Simulation summary

| formula | space group | case | functional | remark | result | observed |
|---|---|---|---|---|---|---|
| stannite CZGeSe | - | - | r2SCAN+rVV10 | - | volume 21.5 Å³/atom | volume 21.73 Å³/atom (diffraction) |
| Au$_2$Ag$_3$ | R$\bar{3}$m | - | DFT (r2SCAN) | - | energy of formation -0.05 eV/atom | - |
| Mg2LuSbO6 | R3 | - | DFT (r2SCAN) | - | elastic Debye temperature 556.8 K | - |
| AlPGeS | P3m1 | on the lattice of AlPSiS | PET-OMAD-S+D3(BJ) (machine-learned potential) | - | elastic constant C44 26.63 GPa; Poisson's ratio (Hill average) 0.236 | - |
| Ir$_5$Al | P4/mmm | - | hybrid DFT (HSE06) | - | volume 14.4 Å³/atom | - |
| rutile tungsten(IV) oxide | P4$_2$/mnm | - | DFT-PBEsol | - | bulk modulus 314 GPa | - |
| 2H-tungsten(IV) selenide | - | +2.25% shear strain between [1-100] and [11-20] | DFT (LDA) | doubtful | mean electron mass 0.44 m_e | - |
| CdAs2 | I4122 | -1% biaxial strain in the (110) plane | SevenNet-l3i5+D3(BJ) (machine-learned potential) | - | energy relative to the unstrained cell 1.164 meV/atom; mean in-plane stress, positive in tension -0.768 GPa | - |
| RbKNaSb | P-6m2 | - | DFT (r2SCAN) | - | longitudinal speed of sound in a polycrystal 3.090 km/s; transverse speed of sound in a polycrystal 1.813 km/s; elastic Debye temperature 175.5 K | - |
| GaAl$_2$Bi$_3$ | P3m1 | - | DFT-PBEsol | - | shear modulus (Hill average) 21.78 GPa; Young's modulus (Hill average) 55.99 GPa; elastic constant C11 76.87 GPa; elastic constant C12 31.38 GPa; elastic constant C13 21.03 GPa; elastic constant C33 90.41 GPa | - |
| CsRb$_2$CdF$_5$ | Immm | -2.25% biaxial strain in the (100) plane | DFT-PBEsol | - | mean electron mass 0.49 m_e | - |
| TiCuSiP | P4/nmm | - | MACE-MPA-0 (machine-learned potential) | - | volume 13.6 Å³/atom | - |